First-principles data

Q: What does r2SCAN+rVV10 give for CuPdGaGeSe4 [I-4]?
A: The volume per atom is 22.4 Å^3/atom.

Q: What does r2SCAN+D4 give for LiNb2Te4 [P-3m1]?
A: The magnetization M is 0.00 Bohr magnetons per atom.

Q: What does r²SCAN give for Li2MgIn [Fm-3m]?
A: The ΔH_f is -0.27 eV per atom.

Task: estimate the r²SCAN result for Li3B2O4F [C2/c].
Answer: D_calc 2.42 g/cm^3, E_hull (compound itself excluded from the hull) 44 meV atom⁻¹ and crystal binding energy relative to isolated atoms 5.58 eV per atom

Task: estimate the r²SCAN result for Li6NBr3 [I4/m].
Answer: D_calc 2.78 g/cm^3, E_hull (compound itself excluded from the hull) 28 meV atom⁻¹ and crystal binding energy relative to isolated atoms 3.04 eV per atom

Task: estimate the HSE06 result for SrSn2As2 [P-3m1].
Answer: ΔH_f -0.54 eV per atom

Experimentally, NaOH (Cmcm) has a density of 2.03 g/cm³ and a cohesive energy of 999.75 kJ/mol (enthalpy of atomisation at 298 K).
Q: What does r2SCAN+rVV10 give for sodium hydroxide [Pbcm]?
A: The D_calc is 2.38 g/cm^3, the E_hull (compound itself excluded from the hull) is -145 meV atom⁻¹ and the crystal binding energy relative to isolated atoms is 3.58 eV per atom.

Task: estimate the r²SCAN result for Mn4FeRh [Cmmm].
Answer: volume per atom 13.6 Å^3/atom

Q: What does the RPA on formation and cohesion (on PBEsol's orbitals) give for LaMg2Ga2 [I4/mmm]?
A: The ACFDT-RPA formation energy is -0.49 eV per atom.

Task: estimate the HSE06 result for MgSn2F6 [C2/c].
Answer: calculated min. direct gap 5.20 eV

Q: What does r²SCAN give for monoclinic InGaO3 [C2/m]?
A: The magnetization M is 0.00 Bohr magnetons per atom.

As measured, Sr2InTaO6 (I4/m) has a volume of 13.68 Å³/atom (diffraction).
Task: estimate the r²SCAN result for Sr2InTaO6 [I4/m].
Answer: volume per atom 13.4 Å^3/atom